## ordered GaP0.5As0.5 (Pmc2_1)
r2SCAN results
remark: without LO-TO splitting
highest zone-center phonon frequency: 366 cm⁻¹

## WRu3Si4 (R3), +0.75% shear strain between [11-20] and [1-100]
PET-MAD-S 1.6 (machine-learned potential) results
remark: without LO-TO splitting
highest zone-center phonon frequency: 416 cm⁻¹

## B4P2AsSb (Amm2), under 2.5 GPa
PBEsol results
volume: 13.3 Å³ per atom

## 2H-ScCuO2 (P63/mmc), -2% uniaxial strain along [1-100]
rigid-ion Morse (force field) results
volume: 12.6 Å³ per atom
experiment: unstrained ScCuO2 (P63/mmc): volume 12.78 Å³/atom (11 K, diffraction)

## MgLi2SiTe4 (I-42m)
HSE06 results
formation energy: -0.74 eV per atom

## Sc2Cd2C (R-3m)
PBEsol results
bulk modulus: 74 GPa

## Rb2AgRhH6 (P-3m1), -1.5% (0001) biaxial strain
r2SCAN results
energy relative to the unstrained cell: 1.111 meV/atom
mean in-plane stress, positive in tension: -0.754 GPa

## ordered Ba0.75Ca0.25Se (P4/mmm), -4.5% [110] uniaxial strain, lateral dimensions fixed
PBEsol results
computed smallest direct gap: 1.506 eV

## Ag2TiSe3 (Imm2)
MS-B86bl results
remark: doubtful
mean electron effective mass: 1.28 electron masses

## RuGe2 (I4/mcm)
PBEsol results
elastic Debye temperature: 406.1 K

## ordered GaSe0.5S0.5 (R3m), +1% (0001) biaxial strain
HSE06+D3(BJ) results
computed band gap: 1.99 eV

## CaCdRuZn3 (R3m)
r2SCAN results
density of states within about 0.4 eV of the Fermi level: 0.348 states/eV per atom
highest zone-centre vibration of the computed cell: 256.2 cm⁻¹

## RbRhS2 (R-3m)
PBEsol results
remark: without LO-TO splitting
highest zone-center phonon frequency: 323 cm⁻¹

## Ir2NiSi6 (P-3m1)
SevenNet-l3i5 (machine-learned potential) results
formation energy: -0.46 eV per atom

## K2H2Te (C2/c)
MACE-MPA-0 (machine-learned potential) results
volume: 28.1 Å³ per atom

## SrCa2NAs (P4/mmm)
HSE06 results
remark: without LO-TO splitting
highest zone-center phonon frequency: 344 cm⁻¹

## Ag2IrCuAl2 (F222), lattice fixed to that of Ru2IrCuAl2
HSE06 results
density of states within about 0.2 eV of the Fermi level: 0.280 states/eV per atom

## PtAg3 (Pm-3m), +2% uniaxial strain along [001]
HISS results
lowest optical phonon at the zone centre (negative if imaginary): 108.8 cm⁻¹

## BiO2 (C2/c), +3% [001] uniaxial strain, lateral dimensions fixed
PBEsol results
static dielectric constant: 31.3

## Ba2MgSb2 (P-3m1)
LDA results
formation energy: -0.71 eV per atom

## Sn3Se2Te (C2/c)
r²SCAN+rVV10 results
volume: 28.5 Å³ per atom

## HfSb2 (P4/nmm)
HSE06 results
volume: 24.0 Å³ per atom
experiment: HfSb2 (Pnnm): volume 24.00 Å³/atom (diffraction)

## Ga2Al3PSb4 (R3m), strained +3% in shear between [0001] and [11-20]
HSE06 results
computed smallest direct gap: 0.647 eV
energy relative to the unstrained cell: 2.468 meV/atom
shear stress: 0.966 GPa

## LiAlS2 (R-3m)
PBEsol results
remark: without LO-TO splitting
highest zone-center phonon frequency: 600 cm⁻¹

## NbWRu6Si4 (I4/mmm), +1% uniaxial strain parallel to [001]
r2SCAN results
density of states within about 0.4 eV of the Fermi level: 0.483 states/eV per atom
energy relative to the unstrained cell: 1.237 meV/atom
uniaxial stress, positive in tension: 2.970 GPa

## SrCdH2O2F2 (Pm)
r²SCAN+D3(BJ)-ATM results
lowest optical phonon at the zone centre (negative if imaginary): 64.79 cm⁻¹
mean electronic relative permittivity: 2.555
long-wavelength refractive index (mean over directions): 1.598

## Mn2FeSi (F-43m)
HISS results
remark: not the ground state; doubtful: the cell isn't fully relaxed
computed band gap: 0.00 eV

## GaAlPAs (R3m), -1% uniaxial strain parallel to [0001]
HSE06 results
computed smallest direct gap: 2.057 eV
energy relative to the unstrained cell: 1.093 meV/atom
uniaxial stress, positive in tension: -1.532 GPa

## CuPtB2 (I-4m2), under 4.5 GPa
r2SCAN results
remark: without LO-TO splitting
highest zone-center phonon frequency: 992 cm⁻¹

## Ru3Ni2Al5 (P2/m)
HSE06 results
volume: 12.6 Å³ per atom

## BaPtCu (P-6m2), lattice fixed to that of BaPtZn
PBEsol results
density of states within about 0.2 eV of the Fermi level: 0.402 states/eV per atom
mean Fermi velocity: 5.897 10⁵ m/s
Drude plasma energy (mean over directions): 3.894 eV
Drude plasma energy (in the basal plane): 4.380 eV
Drude plasma energy (along c): 2.668 eV
resistivity times mean free path, ρλ (mean over directions): 19.84 10⁻¹⁶ Ω m²

## Au3Zn2Al (Cmmm), at 2.5 GPa
PET-OMat-S (machine-learned potential) results
volume: 15.9 Å³ per atom